* orthorhombic TaNb₂N₃ (space group Imm2, orthorhombic), O-for-N substitution (site 4 of 4), 1 in 12: SG4 density of states within about 0.4 eV of the Fermi energy 0.138 states/eV per atom
* monoclinic ordered CdS₀.₆Se₀.₄ (space group C2, monoclinic), neutral Se on the S site (site 2 of 2), 30-atom cell: HSE06 theoretical largest energy gap near the Fermi level 1.788 eV, theoretical electronic gap between occupied and empty levels 1.788 eV
* monoclinic Y₇ScSi₈ (space group C2/m, monoclinic), close pair: GAM (remark: doubtful: it includes the strain energy of another functional's geometry) E_int of the pair (< 0 for attraction) -0.044 eV
* tetragonal MgLa₂Cu₂ (space group P4/mbm, tetragonal), (101) face, 7.0 Å film: HSE06 (remark: doubtful: it includes the strain energy of another functional's geometry) surface formation energy 1.0 J/m^2
* chalcopyrite ZnGeAs2 (space group I-42d), Ti substituting for Ge, 1 in 10: LDA theoretical largest energy gap near the Fermi level 0.385 eV, theoretical electronic gap between occupied and empty levels 0.385 eV [experiment: undoped ZnGeAs2 (I-42d): band gap = 1.15 eV]
* beta-cristobalite-type germanium dioxide (space group I4̄2d, tetragonal): HSE06 theoretical E_g 5.9 eV [experiment: GeO2 (rutile, P42/mnm): band gap = 4.68 eV (10 K, optical absorption)]
* monoclinic Na₆H₂Cl₃F (space group Cm, monoclinic): r2SCAN volume per atom 18 Å³/atom
* Ca3BiO6 (space group R-3), neutral Bi vacancy (site 2 of 2), 40-atom cell, from the pure elements: MACE-MPA-0 (machine-learned potential) energy of formation 4.9 eV